Simulation summary

r2SCAN meta-GGA predicts that Ni2As (111) (Fm-3m, no. 225) (15.6 Å film) has a density of states within about 0.2 eV of the Fermi level of 0.806 states/eV per atom.

vdW-DF3-opt2 gives YSeO3F (P21/c, no. 14) a theoretical band gap of 4.47 eV.

optPBE-vdW predicts that a neutral vacant oxygen site (next to 1 V) in Sr4MoVO8 (Cmmm, no. 65) (28-atom cell, from the pure elements) (remark: doubtful: it includes the strain energy of another functional's geometry) has a defect formation energy of 5.87 eV.

HSE06 hybrid DFT predicts that tin telluride (SnTe) (Pnma, no. 62) has a theoretical widest gap near the Fermi level of 0.545 eV and a theoretical gap between filled and empty levels of 0.545 eV. Experiment gives SnTe (rock salt, Fm-3m) a band gap of 0.18 eV.

DFT (PBEsol) gives the neutral aluminum self-interstitial in YNi2Al2 (I4/mmm, no. 139) (30-atom cell, from the pure elements) a defect formation energy of 1.99 eV.

r2SCAN meta-GGA predicts that niobium replacing titanium (site 2 of 3) in SrPb2Ti3O9 (Pm, no. 6) (1 in 6) has a substitution energy of 1.63 eV.

HSE06 hybrid DFT predicts that CrAl12 (001) (Im-3, no. 204) (7.5 Å film) (remark: doubtful) has a spin polarisation near the Fermi level of 26.13 %.

TM gives platinum replacing palladium (next to 8 Pd and 4 Ta) in TaPd6Te (P4/mmm, no. 123) (1 in 24) a density of states within about 0.4 eV of the Fermi level of 0.537 states/eV per atom.